Computed values

Cu2CdSiTeSe3 [Cm]
functional: r2SCAN meta-GGA
enthalpy of formation: -0.40 eV atom⁻¹

Mg4Te3S [Amm2]
functional: r2SCAN+rVV10
magnetic moment per atom: 0.00 μ_B/atom

Pd2CoTe2 [P321], without spin polarization
functional: r2SCAN meta-GGA
mass density: 8.71 g cm⁻³
cohesive energy Ec: 3.66 eV atom⁻¹
density of states at the Fermi level: 0.408 per eV per atom

MnHf5Sb2 [I4/mcm]
functional: r2SCAN meta-GGA
spin-spiral energy gain over the lowest collinear state: 0.0 meV per magnetic atom
spin-spiral rotation angle per unit length: 0 ° per nm
deviation from collinearity of the nearest mutually rotated spins in the spin spiral: 0.00 degrees

BiPo2O5F(11-20) surface [P3m1]
functional: r2SCAN meta-GGA
specific surface energy: 0.27 J m⁻²

Pd5MnAs [P4/mmm]
functional: r2SCAN meta-GGA
mass density: 10.09 g cm⁻³
ΔE vs. competing phases: -37 meV per atom
cohesive energy Ec: 4.25 eV atom⁻¹
density of states at the Fermi level: 0.24 per eV per atom

tantalum trisulfide (TaS3) [P2_1/m]
functional: r2SCAN+rVV10
mean atomic volume: 18.1 Å³ per atom
expt.: TaS3 (C2/m): volume 19.46 Å³/atom (293 K, diffraction)

In3As5F12 [Cc], start: HSE06
functional: G0W0 from HSE06
minimum direct G0W0 band gap (HSE06 starting point): 4.24 eV
Eg^dir − Eg (HSE06+G0W0): 0.03 eV

TiP2S6 [Fdd2]
functional: r2SCANh
calculated minimum vertical gap between the valence and conduction bands: 2.33 eV
mass density: 2.12 g cm⁻³
ΔE vs. competing phases: -46 meV per atom

spinel MgDy2S4
functional: r2SCAN meta-GGA
bulk modulus B: 68 GPa

Mg10Bi2Te7 [Imm2], light: 520, lifetime: 1, gap: HSE06, bands: semilocal
functional: HSE06, with r2SCAN's spin-orbit correction
calculated energy gap of the cell's light-absorbing material: 1.81 eV

CaLiP [P-62m]
functional: LAK
mass density: 2.22 g cm⁻³

Cu6YO8 [Fm-3m]
functional: r2SCAN+U
max. atomic moment: 0.60 Bohr magnetons
saturation magnetic polarisation Js: 0.06 T
magnitude of the spin polarisation of the Fermi-level density of states: 49 %
energy of the lowest non-ferromagnetic order relative to the ferromagnetic state: -29 meV per magnetic atom

monoclinic yttrium oxide, without spin polarization
functional: r2SCAN meta-GGA
mean atomic volume: 13.8 Å³ per atom
expt.: Y2O3 (Ia-3): volume 14.81 Å³/atom (diffraction)

InCoF7 [P1]
functional: r2SCAN+U+rVV10
mean atomic volume: 13.7 Å³ per atom

Y3ThSbO5 [Imm2]
functional: r2SCAN meta-GGA
magnetic moment per atom: 0.00 μ_B/atom